TaB in Cmcm, +0.75% uniaxial strain along [001] by HSE06 => calculated band gap 0.00 eV [experimental value: unstrained TaB (Cmcm): band gap = 0 eV (a metal, no gap)]
HgGa2S2Se2 in C2, [100], [010] shear strain component = +3% by ωB97X => calculated band gap 6.40 eV
In2AlN3 in Pm by HSE06 => calculated band gap 1.49 eV
In2SnGeSe4 in P2/m by HSE06 => calculated band gap 0.00 eV
α-BeSO4 by GLLB-SC => calculated band gap 11.34 eV
NaNbO3 in P4mm by LDA => calculated band gap 1.56 eV [experimental value: NaNbO3 (Pbcm): band gap = 3.4 eV (approximate typical value)]
Pt2SeS in Fmmm by PBEsol => calculated band gap 0.23 eV
WH in P63/mmc, -3% biaxial strain in the (0001) plane by HSE06 => calculated band gap 0.00 eV
SbB3N4 in P-4m2 by r2SCAN => calculated band gap 0.00 eV
TaNbCu3Al3 in P4mm, (001) in-plane biaxial strain of -3% by HSE06 => calculated band gap 0.00 eV
Al3PAs2 in P3m1, under 6 GPa pressure by RS-DDH => calculated band gap 1.90 eV
SrZn2GeSi in Fmm2 by HSE06 => calculated band gap 0.00 eV
ZrAgSn in I4mm by HSE06 => calculated band gap 0.00 eV
Ag2ZnSnS3Se in Cm by HSE06 => calculated band gap 1.16 eV
Sr3SiO in Imma by N12-SX => calculated band gap 0.52 eV [experimental value: Sr3SiO (Pnma): band gap = 0.84 eV (powder, diffuse reflectance)]
Sr3Ti2HfO9 in P-3m1 by HISS => calculated band gap 4.58 eV
Ag2VPO6 in C2/m, under 4 GPa pressure by HSE06 => calculated band gap 3.20 eV
Si2CGe in P-4m2, under 10 GPa pressure by HSE06 => calculated band gap 0.00 eV
Mg2V3O8 in P63mc by HSE06 (remark: doubtful: the cells may differ in a second way, such as a distortion that only some of them made, so their differences needn't come from the stated change) => calculated band gap 2.41 eV
SnGeSiO6 in P312 by revPBE0 => calculated band gap 4.93 eV
Ga3NPSb in P3m1, [0001], [11-20] shear strain component = +2.25% by rVV10 => calculated band gap 0.00 eV
KNi2Se2 in I4/mmm, under 8 GPa pressure by HSE06 => calculated band gap 0.00 eV [experimental value: KNi2Se2 (I4/mmm) at ambient pressure: band gap = 0 eV (a metal, no gap)]
FrKI2 in R-3m, (0001) in-plane biaxial strain of -1.5% by DD-r2SCANH => calculated band gap 6.16 eV
InGa7Se6S2 in P3m1, under 0.5 GPa pressure by HSE06+D3(BJ) => calculated band gap 1.79 eV
LaGa3Al in I4mm by r2SCAN => calculated band gap 0.00 eV
BiSbSTe2 in Cm by r2SCAN+D3(BJ) => calculated band gap 0.63 eV
rutile SnO2, +1.2% axial strain in the [001] direction by r2SCANh => calculated band gap 2.54 eV [experimental value: unstrained SnO2 (rutile, P42/mnm): band gap = 3.8 eV (powder, UV-vis-NIR diffuse reflectance)]
MgZnIn in P-62m by PBEsol => calculated band gap 0.00 eV
Na4BrF3 in Pm-3m by HSE06 => calculated band gap 6.85 eV
NaBa2SbO in P4/mmm by LDA => calculated band gap 0.00 eV
In5N2P3 in R3m by HSE06 => calculated band gap 0.00 eV
TeO3 in Pnna by r2SCAN+D3(BJ) => calculated band gap 2.20 eV [experimental value: TeO3 (VF3-type rhombohedral (phase I, beta-TeO3), R-3c): band gap = 3.25 eV (powder)]